Crystal; Space group; System; Functional; Remark; Calculated direct gap E_g,dir [eV]; experimental value
K₃NbO₈; #121; -; GGA-PBEsol; -; 2.931; -
In₂GaAlAs₄; #25; under biaxial strain of -1.6% in the (100) plane; PBE+D4; -; 0.300; -
Tl2CdSnTe4; I-42m; +1.5% uniaxial strain along [110], other dimensions held; PBE0@PBE; -; 1.727; -
h-BN; -; -1.5% biaxial strain in (0001), no Poisson relaxation; GW (G₀W₀@PBE); -; 5.162; BN (hexagonal layered, P63/mmc): smallest direct gap 6.36 eV (film, 300 K, photocurrent excitation spectroscopy)
GaAl₄Sb₅; #44; under biaxial strain of -2.25% in the (010) plane; r²SCAN+rVV10; -; 1.062; Al0.8Ga0.2Sb (alloy, F-43m): band gap 1.49 eV (300 K, cast ingot, p-type 8.6e17 to 2.8e18 cm-3, optical)
KBiSn₂O₆; #38; under 8 GPa pressure; GW (G₀W₀@PBE); -; 4.490; -
β-Si₃N₄; -; under biaxial strain of +1% in the (0001) plane; PBEsol+D3(BJ); -; 4.363; unstrained Si3N4 (Fd-3m): band gap 5.05 eV
Ga₃AlO₆; #8; under biaxial strain of -1.5% in the (001) plane; HSE06@PBE; -; 4.677; Al0.5Ga1.5O3 (alloy, monoclinic beta, C2/m): band gap 5.15 eV (film, XPS energy loss onset)
InGa₂B₂As₅; #119; -; PBE0; -; 1.632; -
CaTiO₃; #160; -; GW (G₀W₀@PBE); -; 4.840; CaTiO3 (orthorhombic perovskite, Pnma): smallest direct gap 3.5 eV (Gamma-Gamma, approximate)
NiAs-type MgTe; -; -; PBEsol+D3; -; 2.021; MgTe (F-43m): band gap 3.5 eV (quoted in the Experimental column of Table 1)
RbNbO3; P4mm; -; GW (G₀W₀@PBE); -; 4.221; -
CuPt-ordered InGaAs₂; -; under biaxial strain of +1.2% in the (0001) plane; PBE0; doubtful: the run may have ended in a false, metastable or unconverged electronic or spin state; 1.035; Ga0.5In0.5As (alloy, F-43m): band gap 0.72 eV (polycrystal, 300 K, direct, n = 5e16 to 2.5e18 cm-3, photoconductivity)
CdGe₂I₆; #164; -; LDA; -; 1.941; -
K₂TaNbO₆; #99; -; HSE06@PBE; -; 3.731; -
anhydrite (CaSO4); Cmcm; -4.5% biaxial strain in the (010) plane; HSE06@PBE; -; 8.874; -
ZnSnO₃; #12; uniaxial strain ∥ [001]: +1.5%; HSE06@PBE; -; 2.389; unstrained ZnSnO3 (R-3): optical gap 3.7 eV (at an unstated temperature, by optical absorption)
Sn₃SSe₅; #156; uniaxial strain ∥ [0001]: -3%; HSEsol; -; 1.330; unstrained Sn3SSe5 (alloy, P-3m1): optical gap 1.41 eV (300 K, piezoreflectance)
WTe2; -; sheet, +1.6% uniaxial strain in its plane, at right angles to a shortest lattice vector, other dimensions held; PW91; -; 1.136; -
zinc blende AlP; -; in the GaP lattice; GW (G₀W₀@PBE); -; 4.345; unstrained AlP (zincblende, F-43m): smallest direct gap 3.63 eV (4 K, optical)
PbSrZr₂O₆; #25; -; r²SCAN; -; 3.920; -
MgCd₂ZnSe₄; #38; -; HSE06@PBE; -; 1.973; -
CdZnSe₂; #160; under biaxial strain of -1% in the (0001) plane; LDA; -; 0.573; unstrained CdZnSe2 (alloy, F-43m): band gap 2.1 eV (experimental value quoted from Adachi's 2009 compilation)
Cd₄S₃Se; #156; under 4 GPa pressure; HSE06@PBE; -; 1.718; -
orthorhombic MgGeN2; Pna21; -; HSE06@PBE; -; 4.287; MgGeN2 (Pna21): band gap 4.28 eV (film, optical transmittance)
Cd₂SeTe; #160; +3% biaxial strain in (0001), no Poisson relaxation; GGA-PBE; doubtful: the gap is so narrow that the bands may be crossed or inverted; 0.139; -
Li2N2S3O3; C2; +1% uniaxial strain along [100]; r²SCAN; -; 1.359; -
Hf2ZrTiO8; P-42m; -; GW (G₀W₀@PBE); -; 5.289; -
Ag₂TiWO₆; #146; -; GGA-PBEsol; -; 1.788; -
griceite (LiF); -; -; HSE06@PBE; -; 11.42; band gap 13.6 eV (direct)
CdZnTe₂; #115; ε = -1.5% along [100], all other strain components zero; GGA-PBEsol; -; 0.823; -
Hf₂TiS₆; -; sheet; HSEsol; -; 1.330; -